First-principles data

Pd3Cu2AuPt2 (space group C2/m), +1.2% strain applied along the [010] axis by PBEsol → atomic volume 14.3 Å³/atom
TiSrB4 (space group P6/mmm) by MACE-MPA-0 (machine-learned potential) → atomic volume 10.6 Å³/atom
In4As3 (space group R-3m), under an applied pressure of 4 GPa by r2SCAN → atomic volume 22.9 Å³/atom
chalcopyrite CGSe by SevenNet-0 (machine-learned potential) → atomic volume 22.6 Å³/atom; vs experiment: volume 21.76 Å³/atom (293 K, diffraction)
Sn2Ge5Si (space group Pmm2) by r2SCAN → atomic volume 25.4 Å³/atom
Zn2Si2P3Bi (space group C2) by HSE06 → atomic volume 21.4 Å³/atom
Co2Ru3Ni (space group Amm2), under biaxial strain of +4.5% in the (100) plane by PBEsol → atomic volume 12.6 Å³/atom
Nb2SbO7F (space group Cmmm) by HSE06 → atomic volume 11.9 Å³/atom
WGe2 (tungsten digermanide) (space group I4/mmm), under biaxial strain of +2.4% in the (110) plane by MACE-MPA-0 (machine-learned potential) → atomic volume 16.1 Å³/atom
Co2MnGe (space group Fm-3m), under biaxial strain of +1.5% in the (001) plane by r2SCAN → atomic volume 11.6 Å³/atom
MoTa7 (space group I4/mmm) by PBEsol → atomic volume 17.3 Å³/atom
ZnO (zinc monoxide) (space group R3m) by SevenNet-l3i5 (machine-learned potential) → atomic volume 12.4 Å³/atom; vs experiment: ZnO (P63mc): volume 11.80 Å³/atom (diffraction)
Au7Co (space group Fm-3m) by HSE12 (remark: not the ground state) → atomic volume 17.1 Å³/atom
Li2RbAgTe2 (space group P4mm) by PBEsol → atomic volume 28.0 Å³/atom
Rh2ScYTe2 (space group P-4m2) by SCAN+rVV10 → atomic volume 21.3 Å³/atom
GeC (germanium carbide) (space group R3m) by HSE06 → atomic volume 11.9 Å³/atom
Al2Ga3As5 (space group I-4m2), -1.5% strain applied along the [100] axis by PBEsol → atomic volume 22.6 Å³/atom
MoV2Ti (space group Fm-3m) by PBEsol → atomic volume 14.2 Å³/atom
Ga4Ca3Si2 (space group C2/m), -1% strain applied along the [100] axis by PBEsol → atomic volume 21.2 Å³/atom
SnGe4Si7 (space group P3m1), under biaxial strain of +3% in the (0001) plane by GFN1-xTB (tight binding) → atomic volume 24.4 Å³/atom
Co2Fe4Ti7 (space group C2/m), under an applied pressure of 3 GPa by PET-OMat-S (machine-learned potential) → atomic volume 13.3 Å³/atom
Mo3Se4Te2 (space group P3m1), under an applied pressure of 4 GPa by CHGNet 0.3.0+D3(BJ) (machine-learned potential) → atomic volume 20.3 Å³/atom
cubic scandium dodecaboride by r2SCAN → atomic volume 7.8 Å³/atom; vs experiment: volume 7.80 Å³/atom (diffraction)
CuV3Ti2 (space group R-3m) by PBEsol → atomic volume 14.0 Å³/atom
Ag3Cs2FrSb2 (space group R-3m) by HSE06 → atomic volume 39.0 Å³/atom
Sc3InO6 (space group Cm) by SevenNet-0 (machine-learned potential) → atomic volume 12.7 Å³/atom
PdAg2Ba (space group Cmcm), under biaxial strain of -1.6% in the (100) plane by PBEsol → atomic volume 23.3 Å³/atom
NaSrHfNbO6 (space group P4/nmm) by PBEsol → atomic volume 13.1 Å³/atom
CuNi (space group P3m1), under an applied pressure of 2 GPa by PBEsol → atomic volume 10.7 Å³/atom
Hg4Cd4Se7Te (space group Pmm2) by PBEsol → atomic volume 29.3 Å³/atom
La2Au3Al4Ge (space group P-4m2), -3% uniaxial strain along [100] by r2SCAN → atomic volume 20.5 Å³/atom
Se2I (space group C2/m) by r²SCAN+D3(BJ) → atomic volume 31.3 Å³/atom